DFT results

[PBEsol] L12 NbRh3, -1.5% equibiaxial strain in (110): atomic volume = 13.9 Å³ per atom; vs experimental value: unstrained NbRh3 (Pm-3m): volume = 14.34 Å³/atom (diffraction)
[r2SCAN+D3(BJ)] tetragonal Cl2HK (I4/mcm, #140): atomic volume = 22.7 Å³ per atom
[HSE12s] matlockite-type BaClF (P4/nmm, #129): lowest optical-branch frequency at the BZ center (negative for an imaginary mode) = 81.65 cm^-1
[PBEsol] rhombohedral As4Ga7PSb2 (R3m, #160): atomic volume = 23.9 Å³ per atom
[r2SCAN0] rhombohedral F3MoNa3O3 (R3, #146), -1.5% equibiaxial strain in (0001): computed Eg^dir = 6.817 eV
[PBEsol] tetragonal PdTa (P4/nmm, #129), (001) biaxial strain, ε∥ = +3%, ε⊥ = 0: computed energy band gap = 0.00 eV
[r2SCAN+rVV10+SOC] tetragonal GaY2 (I4/mcm, #140): atomic volume = 26.9 Å³ per atom
[BEEF-vdW] tetragonal Cu2Ta (I4/mmm, #139): atomic volume = 14.3 Å³ per atom